Task: estimate the r²SCAN result for Ti4Sn (Imma, No. 74).
Answer: modulus of elasticity in shear 51 GPa and E-modulus 131 GPa

Task: estimate the derived from r2SCAN and from the RPA on formation and cohesion (on r2SCAN's orbitals) result for TiNb2C3 (P-3m1, No. 164).
Answer: RPA–DFT formation energy discrepancy 0.00 eV per atom

Task: estimate the r2SCAN+U result for Sc2V2O7 (C2/m, No. 12).
Answer: computed Eg 0.7 eV

Task: estimate the derived from the RPA on the volume (on r2SCAN's orbitals) result for ThRu2Si2 (I4/mmm, No. 139).
Answer: volumetric thorium density ρ_Th (RPA) 4.49 g cm⁻³

Task: estimate the r²SCAN result for distrontium germanide (Fm-3m, No. 225).
Answer: volume per atom 37 A^3/atom
In the lab, Sr2Ge (Pnma) shows a volume of 33.67 Å³/atom (diffraction).

Q: What does r2SCAN+rVV10 give for barium zirconium borate (R-3c, No. 167)?
A: The crystal density is 4.43 g cm⁻³, the energy relative to competing phases is -10 meV/atom and the cohesive energy per atom is 7.01 eV per atom.

Q: What does r²SCAN give for the calcium metavanadate (20-1) surface (C2/m, No. 12)?
A: The specific surface energy is 0.4 J/m2.

Task: estimate the r²SCAN result for Ag4ZrSe4 (I-42m).
Answer: total magnetic moment per atom 0.0 Bohr magnetons per atom